DFT results

INa₅O₆ (C2/m); r2SCAN; V/N: 12 Å^3/atom
NiAsO3 (P-31m); r2SCAN+U; density: 4.80 g/cm^3; energy above the convex hull of competing phases: 89 meV/atom
Cd₂MnTe₃ (I-4m2); r2SCAN; compression modulus: 40 GPa
YAl2Si2 (P-3m1); the RPA on the volume (on r2SCAN's orbitals); RPA atomic volume: 20.03 Å^3/atom; vs experiment: volume 20.06 Å³/atom (diffraction)
BO₃Y (Cmcm); r2SCAN; modulus of rigidity: 102 GPa; tensile modulus: 256 GPa
L10 FePt (P4/mmm), partner: SrTiO3(001), face: (0 0 1); a learned potential, on a structure that it relaxed and DFT didn't; work of adhesion Wad with SrTiO₃(001) from a machine-learning potential (structure relaxed with that potential, not DFT): 2.85 J m-2; wetting ratio with SrTiO₃(001) from a machine-learned potential (structure relaxed with that potential, not with DFT): 0.52
AlCo₂Ga (P4/mmm); r2SCAN; V/N: 11 Å^3/atom
Bi2(TeO4)(TeO3)2 (C2/c); G0W0 from r2SCAN; smallest vertical quasi-particle gap at the G₀W₀ level with an r²SCAN reference: 5.04 eV; G₀W₀/r²SCAN gap difference Eg(direct) − Eg(fundamental): 0.06 eV
Hf₃LaN₄ (P6₃/mmc); r2SCAN; density: 11.73 g/cm^3; energy above the convex hull of competing phases: 43 meV/atom; cohesion energy: 7.09 eV/atom; density of states at the Fermi level: 0.30 per eV per atom
CaNi2P4 (Fddd), u: 8.5, double counting: fixed, bands: r2scan, kelvin: 600; r2SCAN+DMFT at 600 K with U = 8.5 eV and a fixed double counting; percentage of magnetic-ion-derived states at the poorer edge of the DMFT gap Eg, reported as 0 if Eg is zero or set by a wide band: 0.00 %
CHCl₃ (Pnma); the RPA on formation and cohesion (on r2SCAN's orbitals); RPA cohesive energy: 2.88 eV/atom; RPA formation energy: -0.30 eV/atom
AlNZr₂ MAX phase; PBEsol; V/N: 16 Å^3/atom